DFT results

Co2InFeO5 (P63/mmc, hexagonal) by PBE+U => formation energy per atom -1.59 eV/atom
manganese phosphorus trisulfide (C2/m, monoclinic), shear strain of +5.4% between the [010] and [100] directions by rev-vdW-DF2 => theoretical lowest direct band-gap energy E_dir 1.040 eV [experiment: unstrained MnPS3 (layered MPS3 structure, C2/m): band gap 2.94 eV (5 K, optical)]
ordered Cd0.125Zn0.875S0.75Te0.25 (P3m1, trigonal), under biaxial strain of +1.5% in the (11-20) plane, other dimensions fixed by PET-OMAD-S (machine-learned potential) => strain energy 4.479 meV/atom, mean biaxial stress (tension positive) 2.106 GPa
Pt (Fm-3m), at 15 GPa by PBE => near-Fermi-level density of states (DOS, window half-width ≈ 0.2 eV) 1.746 states/eV per atom, Fermi velocity averaged over the Fermi surface 4.357 10⁵ m/s
2H-chromium diselenide by r2SCAN+rVV10 => theoretical lowest direct band-gap energy E_dir 0.752 eV [experiment: CrSe2 (1H (trigonal prismatic) monolayer, P63/mmc): band gap 0.75 eV (monolayer, film, nanostructure, scanning tunneling spectroscopy)]
LaNi2Si2 (I4/mmm, tetragonal) by r2SCAN => near-Fermi-level density of states (DOS, window half-width ≈ 0.2 eV) 0.741 states/eV per atom
ordered HfSn0.5Si0.5O4 (I-4m2, tetragonal), +2% isotropic strain within the (001) plane by r2SCAN => theoretical band gap E_g 4.08 eV
NaNiTe2 (C2/c, monoclinic) by LAK => theoretical band gap E_g 0.00 eV
PtAgCu3 (R3m, rhombohedral), under biaxial strain of +3.6% in the (11-20) plane, other dimensions fixed by PBE => mean nearest-neighbour (NN) spacing 2.676 Å, min. Pt–1NN distance 2.721 Å, longest Pt–neighbour distance in the first coordination sphere 2.808 Å
B2 PdCu by PBEsol => volume 13.1 Å³/atom [experiment: volume 13.34 Å³/atom (diffraction)]
MnFe2Co2Ni7 (Pmmm, orthorhombic), -2% isotropic strain within the (001) plane by PET-OMat-S (machine-learned potential) => volume 10.9 Å³/atom
ordered Si0.5Ge0.5 (P3m1, trigonal) by GFN1-xTB (tight binding) => θ_D from the mean sound velocity 386.8 K
Sn2NBr, sheet by HSE06@PBE => electron affinity (EA) 4.59 eV
La2CoZrO6 (P4/mmm, tetragonal) by MACE-MPA-0 (machine-learned potential) => volume 13.5 Å³/atom
berlinite aluminium phosphate (P3121, trigonal), +2% isotropic strain within the (0001) plane by PBE => theoretical lowest direct band-gap energy E_dir 5.557 eV
TaPt2Si3 (Pmc21) by PET-OMat-S (machine-learned potential) => B_0 171 GPa